DFT results

* 4H-ZnS (space group P63mc), +3.6% biaxial strain in the (0001) plane: Stillinger-Weber (force field) volume 20.4 Å³ per atom [observed: unstrained ZnS (4-layer polytype, P63mc): volume 19.81 Å³/atom (diffraction)]
* MgAl2N2F2 (space group F-43m): r2SCAN meta-GGA volume 10.9 Å³ per atom
* TaVO5 (space group P2/m), ε_biax = +2% in the (001) plane: PET-MAD-S 1.6 (machine-learned potential) (remark: doubtful: it relaxed to a cell whose proportions differ from the given one's by over 8%) volume 16.1 Å³ per atom [observed: unstrained TaVO5 (Pnma): volume 16.19 Å³/atom (diffraction)]
* Hf3SiO8 (space group P2/m): SevenNet-l3i5 (machine-learned potential) volume 11.5 Å³ per atom
* WC-type MoP, under uniaxial strain of +2.4% in the [11-20] direction: DFT (PBE) volume 14.7 Å³ per atom [observed: unstrained MoP (P-6m2): volume 14.35 Å³/atom (diffraction)]
* Pb2SiN2Cl2 (space group C2/m), pressure: 2 GPa: r2SCAN+rVV10 volume 19.3 Å³ per atom
* YPt2InSb (space group P4/nmm): r2SCAN meta-GGA volume 22.4 Å³ per atom
* NdOI (space group P4/nmm): DFT (PBEsol) volume 24.3 Å³ per atom